Al3GaO4 (C2) / PBEsol / atomic volume: 12.8 A^3/atom
Nb2SbO7F (Cmmm) / SCAN+rVV10 / atomic volume: 11.9 A^3/atom
KTaO3 (Pm-3m) / SevenNet-l3i5+D3(BJ) (machine-learned potential) / atomic volume: 12.9 A^3/atom [lab value: volume = 12.69 Å³/atom (298 K, diffraction)]
La4FeOsRh2Si8 (Cm) / MACE-MPA-0 (machine-learned potential) / atomic volume: 18.9 A^3/atom
Rh3Al4 intermetallic (R-3m) / MACE-MPA-0 (machine-learned potential) / atomic volume: 15.0 A^3/atom
SrSiV2O8 (P-3) / LDA+U / atomic volume: 12.1 A^3/atom
titanium manganese oxide (TiMn2O6) (P-31m) / PBEsol (remark: not the ground state) / atomic volume: 9.4 A^3/atom
Ag2Cu2Pd intermetallic (Amm2) / SevenNet-0 (machine-learned potential) / atomic volume: 15.0 A^3/atom
VS (P-6m2) / PBEsol / atomic volume: 12.7 A^3/atom [lab value: VS (P63/mmc): volume = 14.21 Å³/atom (diffraction)]
ordered PbS0.2Te0.8 (Immm) / SevenNet-l3i5 (machine-learned potential) / atomic volume: 33.7 A^3/atom
Ta4NbAu intermetallic (Amm2) / PBEsol / atomic volume: 17.4 A^3/atom
Na2ZrTeO6 (R-3) / HSE06 / atomic volume: 11.9 A^3/atom
Hf5C4N (Immm) / PBEsol / atomic volume: 12.1 A^3/atom
Rh2Co2Hg2AlGa (P-4m2) / MACE-MPA-0 (machine-learned potential) / atomic volume: 15.0 A^3/atom
MgVI4 (P2/m) / r²SCAN+D3(BJ) / atomic volume: 33.3 A^3/atom
Fe2CoNi2 intermetallic (R-3m) / PET-OMat-S (machine-learned potential) / atomic volume: 11.1 A^3/atom
CsCl-type LaIn (Pm-3m) / r²SCAN / atomic volume: 31.0 A^3/atom
Sc4Y4As4Bi3Sb (R3m) / r²SCAN / atomic volume: 25.5 A^3/atom
CaMg6Gd intermetallic (P-6m2) / HSE06 / atomic volume: 26.3 A^3/atom
RhPd4Zn5 intermetallic (P4/mmm) / PET-OMAD-S (machine-learned potential) / atomic volume: 13.5 A^3/atom
VB3 (R-3m) / r²SCAN+D3(BJ) / atomic volume: 7.7 A^3/atom
tungsten oxide (WO3) (P4/nmm) / r²SCAN / atomic volume: 14.0 A^3/atom [lab value: volume = 13.83 Å³/atom (diffraction)]
W3Mo4 intermetallic (C2/m) / MACE-MPA-0 (machine-learned potential) / atomic volume: 15.8 A^3/atom
SbRh3 (Pm-3m) / PBEsol / atomic volume: 15.0 A^3/atom
TiPtAl5 intermetallic (P4/mmm) / r²SCAN+rVV10 / atomic volume: 16.2 A^3/atom
chromium nickel phosphide (CrNiP) (Pnma) / PBEsol (remark: not the ground state) / atomic volume: 10.9 A^3/atom
Ba4Mg3 intermetallic (I4/mmm) / PBEsol / atomic volume: 42.6 A^3/atom
rubidium carbide (RbC) (Pnma) / PBEsol / atomic volume: 26.2 A^3/atom
LuScMn2Fe2C4 (C2) / MACE-MPA-0 (machine-learned potential) / atomic volume: 10.8 A^3/atom
ordered Cd0.5Hg0.5S (P4/mmm) / MACE-MPA-0 (machine-learned potential) / atomic volume: 21.5 A^3/atom
Pb2Sn2MgCdSe6 (C2) / PET-OMat-S (machine-learned potential) / atomic volume: 26.9 A^3/atom
RbCl2F (Cm) / PET-MAD-S 1.6 (machine-learned potential) / atomic volume: 31.2 A^3/atom